[rVV10] C3H5N3O8 (Cmc21), -1% biaxial strain in the (001) plane: mean atomic volume = 10 Å^3/atom; vs measured: unstrained C3H5N3O8 (Cmc21): volume = 10.48 Å³/atom (293 K, diffraction)
[PET-MAD-S 1.6 (machine-learned potential)] Y3PdIn5 (P-62m): softest optical mode frequency at q = 0 (negative if unstable) = 66.93 1/cm
[PBEsol+DMFT] Ta2NiAs (P21/m), -1% biaxial strain in the (100) plane: largest screened d-shell local moment in the paramagnetic phase = 0.055 Bohr magnetons, largest instantaneous d-shell moment m_inst = 1.025 Bohr magnetons, mass enhancement m*/m = 1.089
[r²SCAN] L12 YPd3 (Pm-3m): crystallographic density Dx = 9.834 g/cm3, mean nearest-neighbor separation = 2.899 Å, a = 4.100 Å, average Pd-site bond length (12 nearest neighbors) = 2.899 Å; vs measured: a = 4.068 Å (diffraction)
[AM05] TaNbCo2Si4 (P-4m2), on the lattice of TaNbCo2Al4: density of electronic states g(E) within roughly 0.2 eV on either side of the Fermi level = 0.844 states/eV per atom
[r²SCAN] Pd4PtSe (C2/m): density of electronic states g(E) within roughly 0.2 eV on either side of the Fermi level = 0.710 states/eV per atom
[evGW0@r2SCAN] CdIn2SiO6 (R3), +4.5% uniaxial strain along [0001]: calculated E_gap = 2.8 eV
[GGA-PBEsol] Ta3C2 (Cmcm): density of electronic states g(E) within roughly 0.2 eV on either side of the Fermi level = 0.386 states/eV per atom
[HSE] In5AlP3Sb3 (Amm2): density of electronic states g(E) within roughly 0.4 eV on either side of the Fermi level = 0.292 states/eV per atom
[rVV10] FeNi3 (P4/mmm), on the lattice of FePt3: net magnetic moment μ = 0.2 μ_B/atom; vs measured: unstrained FeNi3 (Pm-3m): saturation moment per atom = 1.183 μB (magnetic induction)
[HSE] Ge2N2O (Cmc21), +3.38% shear strain between [100] and [010]: calculated minimum direct energy gap = 4.590 eV, elastic strain energy = 2.512 meV/atom, σ_shear = 1.707 GPa
[SevenNet-0 (machine-learned potential)] B5N2P2Sb (R3m) (remark: doubtful: it relaxed to a cell whose proportions differ from the given one's by over 8%): softest optical mode frequency at q = 0 (negative if unstable) = -304.8 1/cm
[BEEF-vdW] SnSi4CGe4 (I-4m2): density of electronic states g(E) within roughly 0.2 eV on either side of the Fermi level = 0.156 states/eV per atom
[MACE-MPA-0 (machine-learned potential)] SrCuMnGe2 (I-4m2) (remark: without LO-TO splitting): ω_max(Γ) = 202 1/cm
[SevenNet-0 (machine-learned potential)] Er2CF2 (P-3m1) (remark: doubtful: it relaxed to a cell whose proportions differ from the given one's by over 8%): softest optical mode frequency at q = 0 (negative if unstable) = 78.90 1/cm
[r²SCAN] Sr2OPo (P4/nmm): calculated E_gap = 2.2 eV
[TPSS] delafossite ScCuO2 (R-3m), +3% biaxial strain in the (0001) plane (remark: doubtful): directional harmonic mean hole mass ⟨1/mh*⟩⁻¹ = 1.026 m_e
[SevenNet-0 (machine-learned potential)] Sc4TeS2 (Cmcm): softest optical mode frequency at q = 0 (negative if unstable) = -98.06 1/cm
[r²SCAN] TaNb2Mn3 (I4/mmm), I4/mmm order with 67% unlike pairs: crystallographic density Dx = 10.38 g/cm3, mean nearest-neighbor separation = 2.639 Å, a = 4.312 Å, c-axis lattice parameter = 18.30 Å
[SevenNet-l3i5 (machine-learned potential)] BaCdBiH (P4/nmm), on the lattice of BaCdBiF: K0 = 33 GPa
[GGA-PBEsol] Ba2CoHgO4 (P2/m): mean atomic volume = 22 Å^3/atom
[GGA-PBEsol] MoP (P63/mmc), +2% biaxial strain in the (0001) plane, other dimensions held: softest optical mode frequency at q = 0 (negative if unstable) = 166.8 1/cm
[GGA-PBEsol] AlB2-type CrB2, -0.5% uniaxial strain along [0001]: density of electronic states g(E) within roughly 0.4 eV on either side of the Fermi level = 0.674 states/eV per atom, largest local spin magnetic moment μ_spin = 1.112 Bohr magnetons, elastic strain energy = 0.239 meV/atom, uniaxial tensile stress (negative in compression) = -1.745 GPa; vs measured: CrB2 (P6/mmm): ordered moment = 0.5 μB (for Cr, in a cycloidal order, by neutron scattering, on a very thin sample)
[PET-OMat-S (machine-learned potential)] antifluorite Mg2Sn: mean atomic volume = 26 Å^3/atom; vs measured: volume = 25.80 Å³/atom (diffraction)
[r²SCAN] SrCa4Ag5 (P4/mmm), +0.5% biaxial strain in the (001) plane: density of electronic states g(E) within roughly 0.2 eV on either side of the Fermi level = 0.679 states/eV per atom, elastic strain energy = 0.326 meV/atom, average in-plane normal stress (+ tensile, − compressive) = 0.385 GPa
[HSE06+D3] AsN9 (R-3), on the lattice of SbN9: calculated E_gap = 4.4 eV
[PET-OMAD-S (machine-learned potential)] chalcopyrite AgAlS2 (I-42d): mean atomic volume = 21 Å^3/atom; vs measured: volume = 20.80 Å³/atom (diffraction)
[r²SCAN] Ti4NiRh (P4/mmm): reflectance at 589 nm = 61.54 %, refractive index at a wavelength of 589 nm = 3.638, optical constant k at λ = 589 nm = 4.040, refractive index at a wavelength of 193 nm = 0.874, optical constant k at λ = 193 nm = 2.405
[GFN1-xTB (tight binding)] NiCu6 (C2/m), +1.5% uniaxial strain along [010]: mean atomic volume = 14 Å^3/atom
[BEEF-vdW] In2CoNiSn2 (R3m): E_f = 0.0 eV atom⁻¹
[HSE] Ca2Ta2O7 (Fd-3m), +1% uniaxial strain along [110], other dimensions held: calculated minimum direct energy gap = 3.753 eV, elastic strain energy = 1.073 meV/atom, uniaxial tensile stress (negative in compression) = 3.071 GPa
[HSE] InGa3N2As2 (R3m), at 4 GPa: calculated E_gap = 0.0 eV